BaB$_2$S$_4$ (Cc) was studied in r²SCANh (remark: without LO-TO splitting), where its highest Γ-point phonon frequency equals 918 cm-1.

Within HSEsol, BaYAgSe3 (Cmcm) (remark: without LO-TO splitting) is found to have a highest Γ-point phonon frequency of 199 cm-1.

CdInAsS (Pca2$_1$) was studied in r²SCANh (remark: without LO-TO splitting), where its highest Γ-point phonon frequency equals 282 cm-1.

barium yttrium indium oxide (BaYInO$_4$) (Pca2$_1$) was studied in HSE (remark: without LO-TO splitting), where its highest Γ-point phonon frequency equals 641 cm-1.

cesium yttrium fluoride (Cs$_3$YF$_6$) (I4/mmm) was studied in r²SCAN0 (remark: without LO-TO splitting), where its highest Γ-point phonon frequency equals 492 cm-1.

Within r²SCAN+U, Ba$_2$La$_4$CuPtO$_{10}$ (Cmmm) (remark: without LO-TO splitting) is found to have a highest Γ-point phonon frequency of 698 cm-1.

CsAg(NO$_3$)$_2$ (C2/m) was studied in r²SCANh (remark: without LO-TO splitting), where its highest Γ-point phonon frequency equals 1529 cm-1.

Within HSE, lanthanum copper tungsten oxide (LaCuW$_2$O$_8$) (P-1) (remark: without LO-TO splitting) is found to have a highest Γ-point phonon frequency of 953 cm-1.

Within PBE0, Na$_3$Sr$_2$SbO$_6$ (Fddd) (remark: without LO-TO splitting) is found to have a highest Γ-point phonon frequency of 587 cm-1.

silver sulfide (Ag$_2$S) (Cmcm) was studied in r²SCAN+rVV10 (remark: without LO-TO splitting), where its highest Γ-point phonon frequency equals 280 cm-1.

Within HSEsol, chalcopyrite CuGaS$_2$ (remark: without LO-TO splitting) is found to have a highest Γ-point phonon frequency of 376 cm-1. In experiments on CuGaS2 (I-42d), the highest zone-centre phonon is 372 cm⁻¹ (chalcopyrite, Raman spectroscopy).

Within r²SCANh, yttrium aluminum oxide (Y$_3$AlO$_6$) (Cmc2$_1$) (remark: without LO-TO splitting) is found to have a highest Γ-point phonon frequency of 765 cm-1.